Si5C3Ge2 [I-4m2, tetragonal], +1.6% biaxial strain in the (001) plane / HSE / atomic volume 14.2 Å³ per atom
Sr3S2Se [P-3m1, trigonal] / GGA-PBEsol / enthalpy of formation -2.16 eV atom⁻¹
GaAlBP3 [P3m1, trigonal], at 8 GPa / PET-MAD-S 1.6 (machine-learned potential) / κl,avg (300 K) 55.18 W/m-K / phonon thermal conductivity perpendicular to the c-axis at 300 K 62.71 W/m-K / c-axis component of the lattice thermal conductivity tensor at 300 K 40.13 W/m-K / κl,avg (300 K, no isotope scattering) 57.72 W/m-K
AuAsO4 [C2/c, monoclinic], on the lattice of AuPO4 / r2SCANh / computed band gap 3.31 eV
ScCo2ZnGe2 [P-3m1, trigonal] / GGA-PBEsol / bulk resistivity at room temperature 20.4 uOhm cm
B3 ZnO, +4.5% uniaxial strain along [001] / PBEsol+D3 / atomic volume 11.7 Å³ per atom; vs measured: unstrained ZnO (P63mc): volume 11.90 Å³/atom (293 K, diffraction)
MnC2 [P6/mmm, hexagonal], on the lattice of MnB2 / optB86b-vdW+SOC / density of states N(E) averaged over approximately EF ± 0.4 eV 0.881 states/eV per atom / largest local magnetic moment (spin contribution) 2.474 μ_B / maximum magnitude of the site-projected orbital moment 0.003 μ_B
GaBiSe4 [Cmmm] / PBEsol+D3(BJ) / enthalpy of formation 0.02 eV atom⁻¹